Crystal	Symmetry	Case	Method	Remark	Result	expt.
bismuth monoselenide (BiSe)	Fm-3m	-	rVV10	-	density of states within about 0.2 eV of the Fermi level 0.727 states/eV per atom; mean Fermi velocity 9.872 10⁵ m/s	-
TiPtSi	F222	-	DFT-PBEsol	-	density of states within about 0.2 eV of the Fermi level 0.868 states/eV per atom	-
NbFeCoSi	F-43m	[110] axis strained uniaxially by +3%	rSCAN	-	density of states within about 0.2 eV of the Fermi level 0.218 states/eV per atom; mean Fermi velocity 2.778 10⁵ m/s; spin polarisation near the Fermi level 95.99 %; largest spin moment on one atom 1.211 μB	-
TiCrC	P3m1	-	DFT-PBE	-	density of states within about 0.2 eV of the Fermi level 0.841 states/eV per atom; mean Fermi velocity 1.754 10⁵ m/s; spin polarisation near the Fermi level -16.70 %; largest spin moment on one atom 0.481 μB	-
Mn2AlAs3	P-6m2	-	DFT-PBE	-	density of states within about 0.2 eV of the Fermi level 0.656 states/eV per atom; spin polarisation near the Fermi level -18.09 %; largest spin moment on one atom 2.883 μB	-
AuCuSnBi	P3m1	-1% equibiaxial strain in (11-20)	DFT-r2SCAN	-	density of states within about 0.2 eV of the Fermi level 0.418 states/eV per atom; mean Fermi velocity 8.437 10⁵ m/s; energy relative to the unstrained cell 1.609 meV/atom; mean in-plane stress, positive in tension -1.093 GPa	-
stage-1 LiC6	-	+3% equibiaxial strain in (0001)	DFT-PBEsol	-	density of states within about 0.2 eV of the Fermi level 0.162 states/eV per atom; energy relative to the unstrained cell 45.06 meV/atom; mean in-plane stress, positive in tension 28.80 GPa	-
TiReS3Te	P3m1	-	vdW-DF-C09	-	density of states within about 0.2 eV of the Fermi level 0.800 states/eV per atom	-
PdAg3	I4/mmm	[001] axis strained uniaxially by -1.5%	DFT-r2SCAN	-	density of states within about 0.2 eV of the Fermi level 0.258 states/eV per atom; mean Fermi velocity 11.14 10⁵ m/s	-
Ni	Im-3m	-	DFT-PBEsol	-	density of states within about 0.2 eV of the Fermi level 1.685 states/eV per atom; mean Fermi velocity 2.662 10⁵ m/s; spin polarisation near the Fermi level -58.15 %; largest spin moment on one atom 0.522 μB; energy relative to the fcc structure 102.1 meV/atom	Ni (fcc, Fm-3m): ordered moment = 0.6 μB (for Ni, 0 K, neutron diffraction)
GaGe2SbTe5	P3m1	-0.75% equibiaxial strain in (0001)	PBE+rVV10L	-	density of states within about 0.2 eV of the Fermi level 0.341 states/eV per atom	-
VSn2S3Se3	P3m1	-	PBE+D3(BJ)	-	density of states within about 0.2 eV of the Fermi level 0.359 states/eV per atom; spin polarisation near the Fermi level 77.65 %; largest spin moment on one atom 1.185 μB	-
PdAg4Cd2Zn	R-3m	-	BLYP	-	density of states within about 0.2 eV of the Fermi level 0.298 states/eV per atom	-
Ag2PdSn	Pm	-2% biaxial strain in the (001) plane	DFT-PBEsol	-	density of states within about 0.2 eV of the Fermi level 0.379 states/eV per atom	-
fcc iridium	-	-	DFT-PBE	-	density of states within about 0.2 eV of the Fermi level 0.975 states/eV per atom; mean Fermi velocity 7.502 10⁵ m/s; Drude plasma energy (mean over directions) 10.37 eV; resistivity times mean free path, ρλ (mean over directions) 3.747 10⁻¹⁶ Ω m²	Ir (Fm-3m): product of resistivity and mean free path = 3.8 10⁻¹⁶ Ω m² (film, 295 K, by Fuchs' model, Fuchs-Sondheimer fit of resistivity against thickness)
EuZn2PAs	P3m1	+3.6% shear deformation between [11-20] and [1-100]	revPBE	doubtful	density of states within about 0.2 eV of the Fermi level 0.303 states/eV per atom; spin polarisation near the Fermi level 84.94 %	-